{"formula": "NbSiAs", "sg": "P4/nmm", "case": "+2% biaxial strain in the (001) plane, other dimensions held", "xc": "PBEsol", "remark": "doubtful", "resistivity from phonons at 300 K (in the basal plane) [μΩ cm]": 46.51, "resistivity from phonons at 300 K (along c) [μΩ cm]": 53.97, "electron-phonon coupling constant λ": 0.178, "electrons' mean free path at 300 K [nm]": 10.68, "measured": "unstrained NbSiAs (P4/nmm): resistivity = 410 μΩ cm (300 K)"}
{"formula": "hcp Mg", "xc": "r²SCAN", "remark": "doubtful", "density of states within about 0.4 eV of the Fermi level [states/eV per atom]": 0.334}
{"formula": "cubic BP", "case": "at 20 GPa", "xc": "revPBE", "computed band gap [eV]": 1.1, "measured": "BP (F-43m) at ambient pressure: band gap = 2.0 eV (300 K)"}
{"formula": "TiNbCN", "sg": "I41md, no. 109", "xc": "PBEsol", "volume [Å³ per atom]": 10}